Computed values

La2Cu2V3O10 (I4/mmm, No. 139) by PBE+U → magnetic moment 0.18 μ_B/atom
Sr7NiPt2O12 (R32, No. 155) by PBE+U → magnetic moment 0.09 μ_B/atom
Heusler MnPt2Al (Fm-3m), on the lattice of MnAu2Al by DFT-r2SCAN → magnetic moment 1.13 μ_B/atom
HfVSe2Te2, two-dimensional crystal by rVV10 → magnetic moment 0.23 μ_B/atom
cubic CoZrF6 (Fm-3m) by HSE03 → magnetic moment 0.38 μ_B/atom
Mn2FeNi3 (Pmmm, No. 47), shear strain of +4.5% between the [010] and [100] directions by RPBE → magnetic moment 1.95 μ_B/atom
Mn3GaN (Pm-3m, No. 221), magnetic moments reversed on every other (111) plane by DFT-PBE → magnetic moment 0.00 μ_B/atom
CoMn (P-3m1, No. 164) by DFT-PBEsol (remark: doubtful) → magnetic moment 0.00 μ_B/atom
MnPC (Pmm2, No. 25), constrained to the RePC lattice by DFT-PBE → magnetic moment 1.15 μ_B/atom
GeCr4O7 (P63, No. 173) by DFT-r2SCAN → magnetic moment 0.00 μ_B/atom
HfVSe4 (C2/m, No. 12) by r2SCAN+rVV10 → magnetic moment 0.19 μ_B/atom
Heusler TiCo2Sn (Fm-3m) by DFT (LDA) → magnetic moment 0.43 μ_B/atom; vs lab value: saturation moment per atom 0.49 μB